DFT results

hexagonal MnS (manganese(II) sulfide) in P6_3/mmc / SCAN / computed minimum direct band gap: 1.114 eV
α-germanium telluride in R3m, -0.5% biaxial strain in the (11-20) plane / SevenNet-0 (machine-learned potential) / volume: 28.2 Å³ per atom; vs measured: unstrained GeTe (Fm-3m): volume = 27.27 Å³/atom (diffraction)
Ti8Si5Ge3 in Cm / MACE-MPA-0 (machine-learned potential) (remark: without LO-TO splitting) / maximum zone-center phonon frequency (no LO-TO splitting): 392 cm⁻¹
PbSe (lead selenide), atomically thin sheet, on the lattice of SnSe / PW91 (remark: doubtful: a control may not isolate what it is meant to, or may not be quite as described) / CBM depth below vacuum: 3.24 eV
CuPt-ordered In0.5Ga0.5As / MACE-MPA-0 (machine-learned potential) (remark: without LO-TO splitting) / maximum zone-center phonon frequency (no LO-TO splitting): 238 cm⁻¹
SrMn2As2 in P-3m1, +1.6% biaxial strain in the (0001) plane / DFT (PBE) (remark: doubtful) / electronic density of states near the Fermi level (within about 0.2 eV): 0.174 states/eV per atom
trigonal Pt2TlS3 in P-3m1, -1.5% biaxial strain in the (0001) plane / DFT (PBE) / cell parameter a: 7.094 Å / cell parameter along the c axis: 6.391 Å / volumetric mass density: 8.236 g/cm3 / average distance from each atom to its closest neighbor: 2.485 Å / smallest first-neighbour distance of sulfur: 2.354 Å / longest S bond length in the first coordination shell: 2.401 Å
orthorhombic FePd3 in Pmmm / WC / net magnetization: 1.00 μB/atom; vs measured: FePd3 (Cu3Au type, Pm-3m): saturation moment per atom = 1.09 μB (0 K, ordered state)
tetragonal PtCoNi6 in P4/mmm / MACE-MPA-0 (machine-learned potential) / lowest zone-center optical phonon frequency (negative if imaginary): 113.6 cm⁻¹
trigonal Sc2Ge2S5 in P-3m1 / DFT-LDA / volume: 19.4 Å³ per atom
A7 antimony, +2% biaxial strain in the (0001) plane, other dimensions held / r2SCAN meta-GGA (remark: doubtful) / electronic density of states near the Fermi level (within about 0.2 eV): 0.049 states/eV per atom
tetragonal ordered Mg0.5Cd0.5S in P4/mmm / DFT (PBE) (remark: without LO-TO splitting) / maximum zone-center phonon frequency (no LO-TO splitting): 262 cm⁻¹
Rh2O3(III)-type indium(III) oxide, +2.25% shear strain between [100] and [001] / r2SCAN+D3(BJ)-ATM / energy difference ΔE with respect to the unstrained lattice: 1.585 meV per atom / shear stress τ: 1.813 GPa
orthorhombic GeHfO4 in Cmmm / MACE-MPA-0 (machine-learned potential) / B0: 195 GPa; vs measured: GeHfO4 (I41/a): bulk modulus = 242 GPa
diamond-cubic germanium in Fd-3m / DFT-LDA / B0: 73 GPa; vs measured: bulk modulus = 75 GPa (diamond, 300 K)
orthorhombic HfNbGe4 in F222, -1.5% biaxial strain in the (001) plane / PET-MAD-S 1.6 (machine-learned potential) / energy difference ΔE with respect to the unstrained lattice: 5.248 meV per atom / average in-plane stress (σxx + σyy)/2 (tensile > 0): -3.482 GPa